{"formula": "CrKTe2", "sg": "R-3m, no. 166", "case": "double counting: following, kelvin: 600", "xc": "PBEsol+DMFT at 600 K", "magnetic ions' share of the states at the poorer edge of the gap by DMFT, taken as 0 if there is no gap or a wide band sets it [%]": 17}
{"formula": "Cu4ZrYSi4", "sg": "P4/mmm, no. 123", "xc": "r2SCAN", "magnetic moment [μB per atom]": 0.00}
{"formula": "CoTaGe", "sg": "Pnma, no. 62", "xc": "r2SCAN", "formation energy [eV per atom]": -0.36}
{"formula": "bismuth oxychloride", "sg": "Pnma, no. 62", "measured": "BiOCl (phase not stated): density 7.72 g/cm³ (288 K, described as amorphous)", "xc": "r2SCAN+rVV10", "density [g/cm³]": 7.44, "energy above competing phases [meV/atom]": 87, "cohesive energy [eV/atom]": 3.65}
{"formula": "CaMnZnP2", "sg": "P2/m", "xc": "r2SCAN", "largest atomic moment [μB]": 3.84, "magnetisation [T]": 0.00, "lead of parallel spins over the best other order [meV per magnetic atom]": -275}
{"formula": "NaRbTeCl6", "sg": "P312, no. 149", "xc": "HSE06", "calculated band gap [eV]": 3.88}
{"formula": "ScTl3Cl6", "sg": "Fm-3m, no. 225", "xc": "r2SCAN", "calculated band gap [eV]": 3.25}
{"formula": "CaPdAl", "sg": "Pbcm", "xc": "r2SCAN", "volume [Å³ per atom]": 20.9}
{"formula": "Cr2Lu2C3", "sg": "C2/m, no. 12", "xc": "r2SCAN", "largest atomic moment [μB]": 0.73, "magnetisation [T]": 0.00, "size of the spin polarisation at Fermi level [%]": 0.0, "lead of parallel spins over the best other order [meV per magnetic atom]": -5}
{"formula": "δ-aluminum oxyhydroxide", "sg": "Pmn21, no. 31", "xc": "r2SCAN, static, by perturbation theory", "powder-averaged static d [pm/V]": 0.49, "largest static d for like polarisations [pm/V]": 0.83}
{"formula": "SnRh2Li", "sg": "F-43m, no. 216", "xc": "r2SCAN", "density [g/cm³]": 9.19, "energy above competing phases [meV/atom]": 293, "states at Fermi level [per eV per atom]": 0.91}
{"formula": "BaCsI3", "sg": "P4/nmm, no. 129", "xc": "r2SCAN+rVV10", "volume [Å³ per atom]": 46.5}
{"formula": "Au3Rb4Se3Br", "sg": "P-6m2, no. 187", "xc": "r2SCAN+rVV10", "calculated band gap [eV]": 1.85}
{"formula": "CsSb2F7", "sg": "C2, no. 5", "xc": "r2SCAN", "formation energy [eV per atom]": -2.65}
{"formula": "Ti2PbBaO6", "sg": "Pmm2, no. 25", "xc": "r2SCAN", "density [g/cm³]": 6.86, "cohesive energy [eV/atom]": 6.10}
{"formula": "antimony triiodide", "sg": "Pnma, no. 62", "measured": "SbI3 (R-3): volume 42.20 Å³/atom (diffraction)", "xc": "r2SCAN+D4", "volume [Å³ per atom]": 43.4}
{"formula": "NbSe2Cl2", "sg": "C2/m, no. 12", "case": "gap: HSE06, wavelength: 589, thickness: 500", "xc": "an independent-particle absorption spectrum (r2SCAN, shifted to HSE06's gap)", "calculated height of the onset of absorption above the band gap [eV]": 0.28, "refractive index at 589 nm": 2.72, "birefringence at 589 nm": 0.405}
{"formula": "barium azide", "sg": "C2/m, no. 12", "xc": "HSE06", "volume [Å³ per atom]": 18.1}
{"formula": "Cs2AgSbI6", "sg": "I4/m", "xc": "HSE06", "calculated least direct gap [eV]": 2.15}
{"formula": "TlBa2Ta3O10", "sg": "P4/mmm", "xc": "r2SCAN", "formation energy [eV per atom]": -3.02}
{"formula": "BiCaO3", "sg": "R3, no. 146", "xc": "r2SCAN+rVV10, averaged at 300 K", "mean hole mass [mₑ]": 1.80}
{"formula": "Si2O3F2", "sg": "P213", "xc": "r2SCAN+rVV10", "formation energy [eV per atom]": -3.19}
{"formula": "NaTa(BO3)2", "sg": "R-3", "xc": "r2SCAN", "density [g/cm³]": 4.88, "energy above competing phases [meV/atom]": 20, "cohesive energy [eV/atom]": 6.58}
{"formula": "Cr2Se2IBr", "sg": "Ama2", "xc": "r2SCAN+rVV10", "largest atomic moment [μB]": 2.96, "magnetisation [T]": 0.47, "lead of parallel spins over the best other order [meV per magnetic atom]": 4}